Benchmark for TiAl3-type TlPd3

### Lattice constant c
| source | value | notes |
|---|---|---|
| DFT-PBEsol | 7.523 Å | calculated |
| experiment | 7.497 Å | diffraction |

### Volume
| source | value | notes |
|---|---|---|
| DFT-r2SCAN | 16.52 Å³/atom | calculated |
| DFT-PBE | 16.97 Å³/atom | calculated |
| PET-OMAD-S (machine-learned potential) | 16.08 Å³/atom | calculated |
| DFT-PBEsol | 16.11 Å³/atom | calculated |
| experiment | 16.11 Å³/atom | diffraction |

### Lattice constant a
| source | value | notes |
|---|---|---|
| DFT-PBEsol | 4.139 Å | calculated |
| experiment | 4.146 Å | diffraction |